r²SCAN gives Ta2AlC MAX phase (P63/mmc) (-2% biaxial strain in the (11-20) plane) an average volume per atom of 13.9 Å^3/atom. BEEF-vdW gives Al1 Hf1 Ir1 Sr1 (No. 216) an average volume per atom of 19.6 Å^3/atom. GGA-PBEsol gives Ca1 Mg1 O2 (No. 129) an average volume per atom of 12.6 Å^3/atom. DFT-LDA predicts that As3 Ga5 P2 (No. 119) has an average volume per atom of 21.2 Å^3/atom. GGA-PBEsol gives Co3Si2 (R-3m) an average volume per atom of 11.5 Å^3/atom. optB86b-vdW predicts that CoPd3Si8 (Cmmm) has an average volume per atom of 15.2 Å^3/atom. HSE predicts that Al2 Co1 Fe1 (No. 225) (pressurized to 15 GPa) has an average volume per atom of 10.5 Å^3/atom. r²SCAN predicts that Ag1 Au1 Cl6 (No. 149) has an average volume per atom of 23.7 Å^3/atom. vdW-DF2 gives I1 Li1 (No. 164) (uniaxially strained by +0.5% along [1-100]) an average volume per atom of 34.6 Å^3/atom. In the lab, unstrained I1 Li1 (Fm-3m) shows a volume of 27.00 Å³/atom (diffraction). N12 predicts that LiAlI4 (I-4) (remark: doubtful: it relaxed to a cell whose proportions differ from the given one's by over 8%) has an average volume per atom of 46.6 Å^3/atom. DFT-LDA predicts that Si (No. 206) has an average volume per atom of 17.9 Å^3/atom. Experimentally, it has a volume of 18.26 Å³/atom (diffraction). vdW-DF predicts that Hf2GeS4Se2 (Cm) (-1.5% uniaxial strain along [010]) has an average volume per atom of 25.4 Å^3/atom. DFT-LDA predicts that Ge2P2Te5 (P-3m1) has an average volume per atom of 24.6 Å^3/atom. r2SCAN+rVV10 gives Al1 Ni4 Sb1 (No. 216) an average volume per atom of 12.6 Å^3/atom. PET-MAD-S 1.6+D3(BJ) (machine-learned potential) gives In1 Na1 S1 Te1 (No. 9) an average volume per atom of 30.8 Å^3/atom. HSE predicts that Ag10 Hf1 Zr1 (No. 139) has an average volume per atom of 18.5 Å^3/atom. r2SCAN-L predicts that Ir4 Nb1 Pt1 (No. 216) has an average volume per atom of 16.0 Å^3/atom. r2SCAN-L predicts that YAgCuSi2 (I-4m2) has an average volume per atom of 17.1 Å^3/atom. GGA-PBEsol predicts that N1 O1 P1 (No. 9) has an average volume per atom of 12.7 Å^3/atom. DFT-LDA gives Al1 Ga1 S3 (No. 155) an average volume per atom of 17.2 Å^3/atom. vdW-DF predicts that CaScTiPt2 (I-4m2) has an average volume per atom of 22.1 Å^3/atom. HSE predicts that Ni1 Sc3 (No. 71) has an average volume per atom of 20.3 Å^3/atom. optB86b-vdW gives Ti<sub>2</sub>CSi MAX phase ((0001) biaxial strain, ε = +0.5%) an average volume per atom of 12.9 Å^3/atom. GGA-PBEsol predicts that Cd2HgZnTe4 (P-4m2) has an average volume per atom of 32.7 Å^3/atom.